| Crystal | Space group | Theory | Polycrystalline shear modulus G [GPa] | Orientation-averaged Young's modulus [GPa] | Isotropic transverse contraction ratio | Elastic stiffness constant C11 [GPa] | Elastic stiffness constant C12 [GPa] | Elastic stiffness constant C13 [GPa] | experimental value |
|---|---|---|---|---|---|---|---|---|---|
| Cr₂GaC | P6₃/mmc, no. 194 | revPBE+D3 | 136 | 329 | 0.211 | 351 | 79.5 | 123 | - |
| rhombohedral BiFeO₃ | R3c, no. 161 | revPBE+D3 | 38.4 | 103 | 0.342 | 212 | 124 | 54.9 | C11 215 GPa (by acoustic pump-probe spectroscopy, on a single crystal) |
| Zr₂SnC MAX phase | - | PBE+D3 | 88.0 | 218 | 0.239 | 243 | 66.3 | 98.3 | Young's modulus 178 GPa (211 MAX phase) |
| clinopyroxene LiCrGe₂O₆ | P2₁/c, no. 14 | vdW-DF-cx | 57.3 | 146 | 0.277 | 191 | 86.8 | 73.9 | - |
| mullite-type BiMn₂O₅ | - | DFT-PBE | 68.0 | 175 | 0.283 | 154 | 99.7 | 78.0 | - |
| K2Ca(CO3)2 | R-3m | r2SCAN+D4 | 24.1 | 63.0 | 0.309 | 133 | 42.8 | 34.2 | - |
| body-centered cubic Mo | - | AM05 | 129 | 336 | 0.303 | 504 | 174 | 174 | shear modulus 125 GPa (polycrystal, 293 K), Young's modulus 331 GPa (298 K), Poisson's ratio 0.32 (bcc, 298 K), C11 460 GPa (bcc, single crystal, 298 K), C12 176 GPa (bcc) |
| C54-TiSi₂ | - | vdW-DF2 | 91.9 | 215 | 0.170 | 238 | 12.0 | 72.5 | shear modulus 115 GPa, Young's modulus 258.9 GPa (293 K), Poisson's ratio 0.24 |
| CeS | Fm3̄m, no. 225 | rev-vdW-DF2 | 53.2 | 132 | 0.238 | 243 | 4.0 | 4.0 | - |
| Ti2CS | P63/mmc | r2SCAN0 | 143 | 347 | 0.215 | 361 | 132 | 107 | shear modulus 125 GPa (hexagonal 211 MAX phase, ceramic, 300 K, ultrasonic echo-pulse), Young's modulus 316 GPa (polycrystal), Poisson's ratio 0.16 (ultrasonic pulse-echo sound velocities) |
| sapphire (Al₂O₃) | - | PBE+D3 | 153 | 378 | 0.236 | 464 | 153 | 113 | shear modulus 160 GPa (density 4000 kg/m3, read from graph), Young's modulus 386 GPa (sapphire), Poisson's ratio 0.27 (hexagonal, single crystal), C11 495 GPa (sapphire (corundum), 298 K), C12 159 GPa (α (sapphire), single crystal), C13 116 GPa (corundum, 298 K) |
| CeNiC2 | Amm2 | BLYP | 65.2 | 165 | 0.262 | 159 | 50.8 | 66.3 | - |
| rhombohedral B₄C | R3̄m, no. 166 | vdW-DF3-opt2 | 175 | 418 | 0.197 | 501 | 119 | 77.0 | shear modulus 188 GPa (ceramic, hot pressed), Young's modulus 445 GPa (298 K, average of two sources), Poisson's ratio 0.21 (298 K, approximate value) |
| beta-GaS | P63/mmc | BEEF-vdW | 14.5 | 36.6 | 0.268 | 98.0 | 23.2 | 4.9 | C11 157 GPa (β, single crystal, Brillouin scattering), C12 33 GPa, C13 15 GPa (295 K, ultrasound) |
| Sr2Co2O5 | Ima2 | vdW-DF3-opt2 | 50.1 | 131 | 0.304 | 162 | 92.9 | 85.7 | - |